Simulation summary

Within GGA-PBEsol, Sc4SnC2Sb (space group P-6m2) (remark: without LO-TO splitting) is found to have a maximum zone-center phonon frequency (no LO-TO splitting) of 553 cm⁻¹.
Within PET-OMAD-S (machine-learned potential), NbHfTaC3 (niobium hafnium tantalum carbide) (space group Imm2, No. 44) (remark: without LO-TO splitting) is found to have a maximum zone-center phonon frequency (no LO-TO splitting) of 648 cm⁻¹.
Within GGA-PBEsol, lanthanum fluoride selenide (space group R-3m, No. 166) (keeping the LaSF lattice) (remark: without LO-TO splitting) is found to have a maximum zone-center phonon frequency (no LO-TO splitting) of 371 cm⁻¹.
TaB2F8 (space group C2/m, No. 12) (keeping the VB2F8 lattice) was studied in r²SCAN+D3(BJ) (remark: without LO-TO splitting), where its maximum zone-center phonon frequency (no LO-TO splitting) equals 1280 cm⁻¹.
Ba3SrAg4Se6 (barium strontium silver selenide) (space group Cm, No. 8) (-1% (100) biaxial strain) was studied in r²SCAN (remark: without LO-TO splitting), where its maximum zone-center phonon frequency (no LO-TO splitting) equals 175 cm⁻¹.
Within GGA-PBEsol, ZrTiPbN2 (space group Cmcm) (remark: without LO-TO splitting) is found to have a maximum zone-center phonon frequency (no LO-TO splitting) of 809 cm⁻¹.
GaYOSe2 (space group P4/nmm, No. 129) was studied in DFT-LDA (remark: without LO-TO splitting), where its maximum zone-center phonon frequency (no LO-TO splitting) equals 527 cm⁻¹.
IGZO (space group R3m, No. 160) was studied in PET-MAD-S 1.6 (machine-learned potential) (remark: without LO-TO splitting), where its maximum zone-center phonon frequency (no LO-TO splitting) equals 645 cm⁻¹.
Within GGA-PBEsol, Sc2AuIn intermetallic (space group P4/mmm, No. 123) (remark: without LO-TO splitting) is found to have a maximum zone-center phonon frequency (no LO-TO splitting) of 230 cm⁻¹.
Ba2MnZn2As2O2 (space group I4/mmm) (-1% biaxial strain in the (001) plane) was studied in PET-OMat-S (machine-learned potential) (remark: without LO-TO splitting), where its maximum zone-center phonon frequency (no LO-TO splitting) equals 434 cm⁻¹.
MgSi2O5 (space group Cmcm, No. 63) was studied in GGA-PBEsol (remark: without LO-TO splitting), where its maximum zone-center phonon frequency (no LO-TO splitting) equals 900 cm⁻¹.
wurtzite indium(III) antimonide ([0001] axis strained by +1.5%, remaining dimensions unchanged) was studied in PET-OMat-S (machine-learned potential) (remark: without LO-TO splitting), where its maximum zone-center phonon frequency (no LO-TO splitting) equals 160 cm⁻¹. In experiments on unstrained InSb (F-43m), the highest zone-centre phonon is 184.8 cm⁻¹.
RuAsTe (space group P21/c, No. 14) (applied [100]–[010] shear of +3.6%) was studied in HSE (remark: without LO-TO splitting), where its maximum zone-center phonon frequency (no LO-TO splitting) equals 318 cm⁻¹.
Within r²SCAN, zircon-type lutetium orthovanadate (space group I41/amd, No. 141) (remark: without LO-TO splitting) is found to have a maximum zone-center phonon frequency (no LO-TO splitting) of 922 cm⁻¹. Experiment gives it a highest zone-centre phonon of 901 cm⁻¹ (Raman).
Ni2GeSi (space group Pmc21, No. 26) was studied in MACE-MPA-0 (machine-learned potential) (remark: without LO-TO splitting), where its maximum zone-center phonon frequency (no LO-TO splitting) equals 342 cm⁻¹.
Within GGA-PBEsol, LiYS2 (lithium yttrium sulfide) (space group I41/amd, No. 141) (+1.6% (001) biaxial strain) (remark: without LO-TO splitting) is found to have a maximum zone-center phonon frequency (no LO-TO splitting) of 271 cm⁻¹.